cubic CaZrO3 (space group Pm-3m) by HSE06@PBE → calculated smallest direct gap 5.637 eV
SbInSe2Te, sheet, +0.5% biaxial strain in its plane by DFT (PBEsol) (remark: without LO-TO splitting) → highest-frequency Γ mode without LO–TO splitting 190 cm^-1
NbMoTe₃ (space group P2₁/m, monoclinic) by DFT (PBE) → heat of formation -0.27 eV atom⁻¹
HfTaCSi (space group R3m, rhombohedral) by DFT (PBEsol) → volume 14.4 Å^3/atom
ordered Sn₀.₁₂₅Si₀.₈₇₅C (space group P3m1, trigonal), (0001) biaxial strain, ε = +1.2% by PET-MAD-S 1.6 (machine-learned potential) → volume 11.3 Å^3/atom
ordered Sn₀.₅Ge₀.₅Bi₂S₄ (space group C2/m, monoclinic) by rev-vdW-DF2 → volume 25.0 Å^3/atom
beta-Si₃N₄ by DFT (PBE) → reciprocal of the direction-averaged inverse hole effective mass 1.035 m_0
antiperovskite La₃InN (space group Pm-3m, cubic), 1 GPa by PET-MAD-S 1.6 (machine-learned potential) → volume 26.2 Å^3/atom; vs measured: La3InN (Pm-3m) at ambient pressure: volume 26.96 Å³/atom (diffraction)
In4P2AsSb (space group P-4m2), -1.5% biaxial strain in the (001) plane by GFN1-xTB (tight binding) → volume 28.4 Å^3/atom
body-centered cubic Ru by PET-OMat-S (machine-learned potential) → volume 14.3 Å^3/atom; vs measured: Ru (P63/mmc): volume 13.57 Å³/atom (diffraction)
K₂RbBiCl₆ (space group Fm-3m, cubic), 4.5 GPa by LAK → volume 32.4 Å^3/atom
InGaPAs (space group R3m) by DFT-LDA → heat of formation -0.23 eV atom⁻¹
Pb2NbSnO6 (space group P4/mmm), at 12 GPa by rev-vdW-DF2 → density of states at the Fermi energy 0.625 states/eV per atom
wurtzite GaAs (space group P6₃mc, hexagonal), uniaxial strain ∥ [11-20]: -1.5% by revPBE → lowest Γ-point phonon frequency excluding acoustic modes (imaginary reported as negative) 59.20 cm^-1
Rb2ZnPtCl6 (space group P-3m1) by rSCAN (remark: doubtful: a missing or small moment may come from starting with too little spin, or none) → DOS near E_F (about ±0.2 eV) 0.767 states/eV per atom
TiWO₅ (space group Pmn2₁, orthorhombic), (001) biaxial strain, ε = -0.5% by DFT (PBEsol) → calculated smallest direct gap 1.136 eV
ZrSi₂O₆ (space group C222, orthorhombic) by HSE06@PBE → calculated electronic band gap 6.79 eV
TiO₂-II, uniaxial strain ∥ [001]: -1% by DFT-LDA → volume 9.9 Å^3/atom; vs measured: unstrained TiO2 (P42/mnm): volume 10.38 Å³/atom (diffraction)
B₂NAs (space group P-3m1, trigonal), with the lattice vectors of B₂NP by rVV10 (remark: doubtful) → average nearest-neighbour interatomic distance 1.702 Å, average distance from the As site to its 3 nearest neighbors 2.131 Å
W₃Ta₃PtAg (space group Pmmm, orthorhombic) by EAM (force field) (remark: doubtful: it relaxed to a cell whose proportions differ from the given one's by over 8%) → volume 17.1 Å^3/atom
PtCd₂ (space group Fm-3m, cubic) by r2SCAN+SOC → calculated electronic band gap 0.00 eV
ordered PbHf₀.₅Zr₀.₅O₃ (space group P4mm, tetragonal) by LAK (remark: doubtful: it includes the strain energy of another functional's geometry) → heat of formation -2.90 eV atom⁻¹
ordered PbS₀.₂₅Se₀.₇₅ (space group P4/mmm, tetragonal) by DFT (PBE) → heat of formation -0.56 eV atom⁻¹
ordered PtS₀.₅Se₁.₅ (space group P3m1, trigonal) by rev-vdW-DF2 → a-axis lattice constant 3.734 Å, cell parameter along the c axis 9.887 Å, density 9.166 g cm⁻³, average nearest-neighbour interatomic distance 2.501 Å
Nb₆CN₂ (space group P-3m1, trigonal), (0001) in-plane biaxial strain of -3%, no out-of-plane cell relaxation by r2SCAN meta-GGA (remark: doubtful: the average over energy may be far from the value at the Fermi level itself, and can even change the other way) → DOS near E_F (about ±0.2 eV) 0.411 states/eV per atom
MoTiSe3Te (space group P21/m), +1% uniaxial strain along [100] by rev-vdW-DF2 → distance from Se to its farthest first-shell neighbor 2.587 Å, average transverse strain -0.343 %
ZrNF (space group F-43m), +0.5% uniaxial strain along [001] by GLLB-SC → calculated smallest direct gap 6.230 eV
Al₂CoCu (space group P4/mmm, tetragonal), uniaxial strain ∥ [110]: +1.6% by MACE-MPA-0 (machine-learned potential) (remark: without LO-TO splitting) → highest-frequency Γ mode without LO–TO splitting 347 cm^-1
HgZnOS (space group P3m1, trigonal) by MACE-MPA-0 (machine-learned potential) → c11 29.58 GPa, c12 95.69 GPa, c13 47.00 GPa, c33 130.0 GPa, c44 8.83 GPa
ordered Cd₀.₄Zn₀.₆S₀.₆Te₀.₄ (space group R3m, rhombohedral), (11-20) biaxial strain, ε = -0.5% by Stillinger-Weber (force field) → volume 24.8 Å^3/atom
RhCoAl2 (space group P4/mmm), -0.75% uniaxial strain along [100] by DFT (PBE) → cell parameter along the c axis 2.956 Å, density 7.108 g cm⁻³, average nearest-neighbour interatomic distance 2.532 Å, shortest Al–neighbor distance in the first coordination shell 2.532 Å, distance from Al to its farthest first-shell neighbor 2.546 Å, average transverse strain 0.200 %
NiAs-type TiAs (space group P6₃/mmc, hexagonal), (0001) biaxial strain, ε = +0.8% by MS2 → volume 17.5 Å^3/atom